{"compound": "La2RuAlO6", "space_group": "#123", "system": "at 16 GPa", "method": "PBEsol", "volume [Å³ per atom]": 10.7}
{"compound": "ScAlN2", "space_group": "P3m1", "system": "at 20 GPa", "method": "PBE", "volume [Å³ per atom]": 10.8}
{"compound": "Ag", "space_group": "#225", "expt.": "volume 16.87 Å³/atom (diffraction)", "method": "PBE", "volume [Å³ per atom]": 17.8}
{"compound": "SnPbCd2Zn4Te8", "space_group": "Pm", "method": "r2SCAN", "volume [Å³ per atom]": 32.7}
{"compound": "GeSi3O8", "space_group": "P2/m", "system": "+2% biaxial strain in the (001) plane", "method": "PET-OMat-S (machine-learned potential)", "volume [Å³ per atom]": 8.6}
{"compound": "LaNiHgSi", "space_group": "#65", "method": "PBE", "volume [Å³ per atom]": 20.9}
{"compound": "γ-GaSe", "system": "+1% biaxial strain in the (0001) plane", "expt.": "unstrained GaSe (P63/mmc): volume 24.13 Å³/atom (diffraction)", "method": "SevenNet-0+D3(BJ) (machine-learned potential)", "volume [Å³ per atom]": 25.2}
{"compound": "BeSbSe3", "space_group": "#148", "method": "PET-OMAD-S+D3(BJ) (machine-learned potential)", "volume [Å³ per atom]": 20.6}